Calculated properties

crystal, symmetry, system, measured, functional, result
tetragonal HfFeNi6, "P4/mmm, No. 123", uniaxial strain ε = +1% along [001], -, r2SCAN, density of states within about 0.2 eV of the Fermi level 0.531 states/eV per atom; spin polarisation near the Fermi level -65.08 %; largest spin moment on one atom 3.274 μB
trigonal Ti9Al3C2N, "P-3m1, No. 164", -3.6% (10-10) biaxial strain, -, MACE-MPA-0 (machine-learned potential), "energy relative to the unstrained cell 37.35 meV/atom; mean in-plane stress, positive in tension -12.46 GPa"
monoclinic Ni2AgCu5, "C2/m, No. 12", +1% (010) biaxial strain, -, HISS, net magnetic moment 0.23 μB per atom
monoclinic In6PAs2Sb3, "Cm, No. 8", -, -, PBEsol, volume 30.8 Å³ per atom
tetragonal RuCu3Al5, "I-4m2, No. 119", uniaxial strain ε = -2.4% along [100], -, PET-OMat-S (machine-learned potential), volume 15.7 Å³ per atom
tetragonal Rh4NiAuZn6, "I4/mmm, No. 139", -, -, PBEsol, density of states within about 0.4 eV of the Fermi level 0.460 states/eV per atom
orthorhombic PbZn4S3Se2, "Imm2, No. 44", -, -, LDA, theoretical smallest direct gap 1.315 eV
tetragonal Fe4STe3, "P4mm, No. 99", +4.5% (001) biaxial strain, -, LDA, theoretical band gap 0.00 eV
tetragonal Hf3Mn2Ag, "P4/mmm, No. 123", -, -, HSEsol, volume 16.7 Å³ per atom
MoCr5AlGa, Pmm2, -1.2% biaxial strain in the (001) plane, -, r2SCAN, longest distance from Al to its first shell of neighbours 2.653 Å; strain normal to the (001) plane 0.795 %
rhombohedral Mg3Pb4S3Se4, "R3m, No. 160", -, -, PBEsol, volume 23.6 Å³ per atom
NiTa2Cl12, P-1, "-3.6% uniaxial strain along [100], other dimensions held", -, GW (G₀W₀@r2SCAN), theoretical band gap 4.04 eV
orthorhombic MoCu, "Pmma, No. 51", -, -, r2SCAN, density 9.692 g/cm³; mean distance to the nearest neighbour 2.606 Å; lattice constant a 4.363 Å; lattice constant b 2.638 Å; lattice constant c 4.749 Å; mean distance from the Cu site to its 12 nearest neighbours 2.681 Å
trigonal NaLiZrF6, "P312, No. 149", with the lattice vectors of NaLiTiF6, -, PBEsol, theoretical band gap 6.92 eV
cubic Cu3SbS4, "P-43m, No. 215", -, "Cu3SbS4 (famatinite, I-42m): density 4.635 g/cm³ (300 K)", PBEsol, density 4.753 g/cm³; mean distance to the nearest neighbour 2.395 Å; lattice constant a 5.360 Å; mean distance from the Sb site to its 4 nearest neighbours 2.489 Å
InB2P3, P63/m, -, -, r2SCAN+rVV10, density 3.341 g/cm³; mean distance to the nearest neighbour 1.967 Å; lattice constant a 6.107 Å; lattice constant c 7.060 Å; mean distance from the P site to its 2 nearest neighbours 1.881 Å
monoclinic Ag5SbS4, "C2/m, No. 12", uniaxial strain ε = +2% along [100], -, MACE-MPA-0 (machine-learned potential), "energy relative to the unstrained cell 0.721 meV/atom; uniaxial stress, positive in tension 0.568 GPa"
rhombohedral CsNa2Sb, "R-3m, No. 166", -, -, PBEsol, hole mass (harmonic mean over directions) 0.206 m_e; shear modulus (Hill average) 9.09 GPa; Young's modulus (Hill average) 21.30 GPa; elastic constant C11 42.17 GPa; elastic constant C12 9.84 GPa
monoclinic GeCl3F3Si, "C2/m, No. 12", under 1 GPa pressure, -, r2SCAN+rVV10+SOC, volume 20.9 Å³ per atom
monoclinic GeSe3, "P21/m, No. 11", -0.8% (001) biaxial strain, "GeSe3 (amorphous): optical gap 2.12 eV (film, evaporated, annealed at 250 C, Tauc plot)", LAK, theoretical band gap 0.00 eV
melilite-type Sr2MnGe2OS6, -, opposite spins on successive (100) layers, "Sr2MnGe2OS6 (P-421m): volume 23.42 Å³/atom (293 K, diffraction)", PBEsol, volume 22.7 Å³ per atom
Pt2In3, P-3m1, -3% uniaxial strain along [11-20], -, vdW-DF, density of states within about 0.2 eV of the Fermi level 0.257 states/eV per atom
monoclinic C6FI2N3O6, "C2, No. 5", uniaxial strain ε = -1% along [001], -, HSE06+D3, longest distance from F to its first shell of neighbours 1.315 Å; mean transverse strain 0.334 %
monoclinic FeCo3Au3, "Cm, No. 8", -, -, PBEsol+DMFT, largest lasting moment of a d shell in the paramagnet 2.485 μB; largest instantaneous moment of a d shell 2.731 μB
trigonal ReF6, "P-31m, No. 162", -, -, r2SCAN+D3(BJ), net magnetic moment 0.14 μB per atom
Ba2AuSe2Br, R-3m, -, -, LDA, hole mass (harmonic mean over directions) 1.907 m_e
trigonal PtCu5Al4, "P3m1, No. 156", -, -, PBEsol, volume 13.5 Å³ per atom
Na2BePbP2, P3m1, -, -, r2SCAN+D3(BJ), theoretical band gap 0.64 eV
orthorhombic FePtPd14, "Amm2, No. 38", -, -, r2SCAN, net magnetic moment 0.58 μB per atom
CdHg3Zn4Te8, P3m1, -, -, r2SCAN, volume 31.9 Å³ per atom
tetragonal WOS, "P4/nmm, No. 129", -, -, HSE06, theoretical band gap 0.00 eV
tetragonal InAlB2N4, "I-42m, No. 121", -, -, PBEsol, elastic constant C33 454.7 GPa; elastic constant C44 158.5 GPa; Poisson's ratio (Hill average) 0.254; Vickers hardness (empirical estimate) 21.43 GPa; longitudinal speed of sound in a polycrystal 9.207 km/s; transverse speed of sound in a polycrystal 5.286 km/s